Crystal & Symmetry & System & lab value & Theory & Remark & Result \\
\hline
SbB$_{3}$O$_{6}$ & C2 & - & - & r2SCAN+rVV10 & - & magnetization M 0.00 μB per atom \\
GaAlZrO5 & P-1 & no spin & - & r2SCAN+U & - & crystallographic density D$_{x}$ 4.97 g/cm³ \\
Mg$_{2}$HgO$_{3}$ & R$\bar{3}$m & - & - & r2SCAN+rVV10 & - & E$_{form}$ -2.15 eV per atom \\
ferberite (FeWO4) & P2/c & start: r²SCAN & - & spin-polarised G0W0@r2SCAN & - & energy of the lowest unoccupied d state above the CBM (G0W0 from r2SCAN) 0.00 eV \\
SrCrSnAs2 & C2/m & - & - & r2SCAN & - & crystallographic density D$_{x}$ 5.33 g/cm³; energy relative to the most stable decomposition products 63 meV/atom; E$_{coh}$ 3.49 eV per atom; density of states at the Fermi level 0.27 per eV per atom \\
Mn2HgSn & C2/m & - & - & r2SCAN+rVV10 & - & magnetization M 0.00 μB per atom \\
CuFeO2 & I213 & - & - & r2SCAN+U, by a search for non-collinear orders & - & total magnetic moment allowing for noncollinear order 0.00 μB per formula unit \\
Mn$_{2}$VO$_{4}$ & I4$_{1}$/amd & - & - & r2SCAN+U & - & E$_{form}$ -2.18 eV per atom \\
Mn$_{2}$FeO$_{3}$ & Ibam & - & - & HSE06 & - & calculated smallest direct band-gap energy E$_{g}$,dir 2.30 eV \\
HfZrSnO6 & P-31c & - & - & r2SCAN+rVV10 & - & magnetization M 0.00 μB per atom \\
Mo2CoSn & Pmmm & - & - & r2SCAN & the magnetic order is undecided & magnetization M 0.00 μB per atom \\
Ag$_{3}$AlGe$_{2}$ & Imma & - & - & r2SCAN & - & average volume per atom 18.9 A^3/atom \\
SrLaCoSbO$_{6}$ & R3 & - & - & r2SCAN+U & - & crystallographic density D$_{x}$ 6.53 g/cm³ \\
BeSiO$_{3}$ & R$\bar{3}$c & - & - & r2SCAN & - & crystallographic density D$_{x}$ 3.88 g/cm³; energy relative to the most stable decomposition products 268 meV/atom; E$_{coh}$ 6.14 eV per atom \\
rubidium metaphosphate(011) surface & P2$_{1}$2$_{1}$2$_{1}$ & - & - & r2SCAN & - & specific surface energy 0.27 J/m^2 \\
RuIr3 & Pm-3m & - & Ir0.75Ru0.25 (alloy, Fm-3m): bulk modulus 332 GPa (X-ray diffraction in a diamond anvil cell) & r2SCAN & - & bulk modulus 371 GPa \\
TiV$_{2}$Co$_{9}$ & P$\bar{3}$m1 & - & - & r2SCAN & - & bulk modulus 210 GPa \\
Zr$_{3}$WN$_{6}$ & Ia$\bar{3}$ & - & - & r2SCANh & - & calculated electronic band gap 1.88 eV \\
full-Heusler Co$_{2}$MnAl & - & - & - & r2SCAN & - & bulk modulus 198 GPa \\
RaCu$_{2}$O$_{3}$ & I4$_{1}$/amd & - & - & r2SCAN+U & - & modulus of rigidity 23 GPa; elastic modulus (E) 65 GPa \\
LiNb$_{2}$VRh$_{4}$Sb$_{3}$Te & P$\bar{4}$2m & - & - & r2SCAN & - & E$_{form}$ -0.61 eV per atom \\
D03 Fe$_{3}$Ga & - & double counting: fixed, bands: r2scan, kelvin: 300 & - & r2SCAN+DMFT at 300 K with a fixed double counting, paramagnetic & - & band gap of the paramagnetic state from DMFT 0.0 eV; largest dynamically screened local magnetic moment along a single axis in the paramagnetic phase (DMFT) 2.33 μ_B; largest unscreened (instantaneous) local moment along one axis within DMFT 2.62 μ_B \\
FeBSe$_{3}$ & Pmm2 & - & - & r2SCAN+rVV10 & - & maximum local moment m$_{max}$ 2.68 μ_B; net magnetization 0.00 T; abs(P(E$_{F}$)) 0.00 % \\
CaCeEuYBi2Au2O12 & P1 & (100) surface & - & PBEsol & - & specific surface energy 0.75 J/m^2 \\
Bi$_{2}$Mg$_{8}$Te$_{5}$ & I$\bar{4}$m2 & - & - & r2SCAN+rVV10 & - & crystallographic density D$_{x}$ 4.26 g/cm³; energy relative to the most stable decomposition products 12 meV/atom; E$_{coh}$ 2.92 eV per atom \\
HfFeGaH & P4/nmm & - & - & PBEsol & - & crystallographic density D$_{x}$ 10.70 g/cm³; energy relative to the most stable decomposition products 60 meV/atom; density of states at the Fermi level 0.51 per eV per atom \\
InAlSe$_{2}$S & Cmc2$_{1}$ & - & - & r2SCAN+rVV10 & - & E$_{form}$ -0.89 eV per atom \\
Mn3Si & P63/mmc & - & - & r2SCAN & - & magnetization M 0.59 μB per atom \\
YInN$_{2}$ & P3m1 & - & - & r2SCAN & - & magnetization M 0.00 μB per atom \\
Ca$_{2}$SBr$_{2}$ & P$\bar{3}$m1 & - & - & r2SCAN+rVV10 & - & modulus of rigidity 14 GPa; elastic modulus (E) 35 GPa \\
Mn$_{4}$Ir$_{3}$Ge(010) surface & Pmmm & - & - & r2SCAN & - & specific surface energy 2.08 J/m^2 \\
FeO(OH)·H2O & Cmc21 & - & Fe(OH)3 (phase not stated): density 3.12 g/cm³ & r2SCAN+U+rVV10 & - & crystallographic density D$_{x}$ 3.12 g/cm³; energy relative to the most stable decomposition products 111 meV/atom \\